DFT results

- Al3N2P [P3m1]: r2SCAN formation energy from the elements -1.01 eV/atom
- Hf2LaNaO6 [#146]: r2SCAN static relative permittivity 46.2
- Mn5Mo [#12]: PBEsol average first-shell bond length around the Mn site 2.603 Å
- Pt3Ru [#139], lattice fixed to that of RuIr3: r2SCAN DOS within ~0.2 eV of EF 1.143 states/eV per atom, mean Fermi velocity ⟨vF⟩ 4.093 10⁵ m/s, intraband plasma frequency ωp (isotropic average) 6.828 eV, in-plane Drude plasma frequency 7.561 eV, intraband plasma energy for polarisation parallel to the c axis 5.052 eV, orientationally averaged ρλ figure of merit 5.639 10⁻¹⁶ Ω m²
- Cd3Hg2Se5 [#119]: Stillinger-Weber (force field) atomic volume 27.9 Å³ per atom
- CSi3 [#44], -1.5% isotropic strain within the (001) plane: LDA DOS within ~0.2 eV of EF 0.182 states/eV per atom, ΔE vs. the undeformed cell 4.236 meV atom⁻¹, average in-plane stress (σxx + σyy)/2 (tensile > 0) -3.120 GPa
- Cd2S5Zn3 [#44]: PBEsol calculated band gap 1.49 eV
- C2H6Zn [#14]: r2SCAN+D3(BJ) calculated lowest direct bandgap 4.917 eV
- Ag4SbSn [#123], +0.5% isotropic strain within the (110) plane: r2SCAN (remark: without LO-TO splitting) highest Γ-point phonon frequency 145 cm-1
- CaSiZn [#12]: r2SCAN formation energy from the elements -0.44 eV/atom
- Ge4PbSi3 [#160], (0001) biaxial strain, ε∥ = -2.25%, ε⊥ = 0: PBEsol (remark: without LO-TO splitting) highest Γ-point phonon frequency 397 cm-1
- Ag4Nb [#87]: r2SCAN D_calc 10.09 g cm⁻³, average distance from each atom to its closest neighbor 2.860 Å, unit-cell parameter a 6.415 Å, lattice parameter c 4.193 Å, average distance d_avg from Ag to the 12 nearest atoms 2.902 Å
- kutnohorite C2CaMnO6: PET-OMat-S (machine-learned potential) atomic volume 11.7 Å³ per atom
- Al6As5Sb [#21], at 3 GPa: r2SCAN (remark: without LO-TO splitting) highest Γ-point phonon frequency 399 cm-1
- AlSiP [R3m]: PBEsol atomic volume 20.4 Å³ per atom
- TaTiW2 [#12]: PBEsol formation energy from the elements -0.04 eV/atom
- Hf2S2Se4Zr [#5]: HSE06 calculated band gap 1.29 eV
- KRhO2 [P-3m1]: PBEsol (remark: without LO-TO splitting) highest Γ-point phonon frequency 495 cm-1
- IrAl5 [Pmmm], +0.8% biaxial strain in the (010) plane: HISS (remark: without LO-TO splitting) highest Γ-point phonon frequency 412 cm-1
- B2 AlIr [#221], +2.25% isotropic strain within the (110) plane: WC DOS within ~0.2 eV of EF 0.326 states/eV per atom, mean Fermi velocity ⟨vF⟩ 3.558 10⁵ m/s, ΔE vs. the undeformed cell 16.43 meV atom⁻¹, average in-plane stress (σxx + σyy)/2 (tensile > 0) 8.301 GPa
- TiZr2N [Immm]: PET-MAD-S 1.6 (machine-learned potential) bulk modulus 122 GPa
- LuO4Ta [#36]: PBEsol atomic volume 13.0 Å³ per atom; vs experiment: LuO4Ta (P2/c): volume = 11.92 Å³/atom (diffraction)
- CsRbAg2BrCl3 [Cm]: r2SCAN atomic volume 32.3 Å³ per atom
- AuCuHf2 [#123]: optB88-vdW DOS within ~0.2 eV of EF 1.160 states/eV per atom, mean Fermi velocity ⟨vF⟩ 2.616 10⁵ m/s
- AuO4Sb [#15]: LDA (remark: doubtful) reciprocal of the direction-averaged inverse hole effective mass 4.125 mₑ
- AlGaNbTi [#47], -2% isotropic strain within the (100) plane: r2SCAN longest center-to-vertex distance in the Al coordination polyhedron 2.834 Å, strain component in the direction normal to (100) 2.538 %
- A15 SbV3: rSCAN formation energy from the elements -0.27 eV/atom
- GeSiSn [#12], (100) biaxial strain, ε∥ = -2.4%, ε⊥ = 0: PBEsol (remark: without LO-TO splitting) highest Γ-point phonon frequency 463 cm-1
- CoMo3 [Immm], +0.5% uniaxial strain along [001]: HSE06 DOS within ~0.2 eV of EF 0.525 states/eV per atom, spin polarization near EF 1.32 %, maximum site-projected spin moment 2.128 μB
- hexagonal close-packed Ru, uniaxial [1-100] strain of +1%: EAM (force field) ΔE vs. the undeformed cell 1.924 meV atom⁻¹, tension-positive uniaxial stress 4.283 GPa
- SnMoS2Se2 [P-6m2]: LDA (remark: without LO-TO splitting) highest Γ-point phonon frequency 360 cm-1
- Eu2Au4ZnGaIn2 [C222]: MACE-MPA-0 (machine-learned potential) formation energy from the elements -0.54 eV/atom